Computed values

Crystal  Symmetry  Case  Functional  Remark  Result  observed
Co3RuGeSi3  R3, #146  -  PBE  -  volume 11.9 Å³ per atom  -
β-lithium nitride  -  -  LDA  -  volume 8.0 Å³ per atom  Li3N (P6/mmm): volume = 11.36 Å³/atom (diffraction)
WTaS2Se2  -  2D form, in-plane uniaxial ε = +1.6%, ⊥ shortest lattice translation  PBEsol  -  density of states within about 0.2 eV of the Fermi level 0.468 states/eV per atom; energy relative to the unstrained cell 2.434 meV/atom; uniaxial stress, positive in tension 1.763 N/m  -
defect chalcopyrite mercury thiogallate  I-4, #82  -  PBE  -  elastic constant C33 55.06 GPa; elastic constant C44 29.81 GPa; Poisson's ratio (Hill average) 0.258; longitudinal speed of sound in a polycrystal 3.719 km/s; transverse speed of sound in a polycrystal 2.123 km/s; elastic Debye temperature 244.6 K  -
niobium pentoxide (Nb2O5)  Pmm2, #25  biaxially strained by -1.6% in the (010) plane  PBEsol  -  longest distance from O to its first shell of neighbours 2.127 Å; strain normal to the (010) plane 1.056 %  -
mercury indium sulfide (HgIn2S4)  P-42m, #111  -  PBE  doubtful  mean electronic relative permittivity 6.788; long-wavelength refractive index (mean over directions) 2.605  -
RuCr3As4  P2/m, #10  -  revPBE  -  net magnetic moment 0.97 μB per atom  -
PbSnO2  Cmc21, #36  biaxially strained by +4.5% in the (001) plane  r2SCAN  -  mean electron effective mass 0.29 electron masses  -
manganese selenide (MnSe)  I-4m2, #119  biaxially strained by +2% in the (110) plane  MACE-MPA-0 (machine-learned potential)  doubtful  highest zone-centre vibration of the computed cell 181.5 cm⁻¹; energy relative to the unstrained cell 2.763 meV/atom; mean in-plane stress, positive in tension 0.830 GPa  -
Al3Zr3C5  P63/mmc, #194  uniaxially strained by -0.5% along [1-100]  PBE  -  mean transverse strain 0.106 %  -
PbSnBa2O6  Fm-3m, #225  biaxially strained by -1% in the (001) plane  HSE06  -  theoretical band gap 0.50 eV  -
vacancy-ordered double perovskite cesium hexachlorostannate  Fm-3m, #225  (001) in-plane biaxial strain of +2%, no out-of-plane cell relaxation  PBEsol  -  lowest optical phonon at the zone centre (negative if imaginary) 44.04 cm⁻¹  -
ReMoS4  Cm, #8  -  PBE+D3(BJ)  -  volume 17.0 Å³ per atom  -
Ga2InBiO6  R3, #146  -  PBE  -  mean electron effective mass 0.63 electron masses  -
rutile germanium dioxide  P42/mnm, #136  -  r2SCAN  -  lowest optical phonon at the zone centre (negative if imaginary) 167.3 cm⁻¹  -
Ga2InAs3  P3m1, #156  -  MACE-MPA-0+D3(BJ) (machine-learned potential)  -  volume 24.9 Å³ per atom  -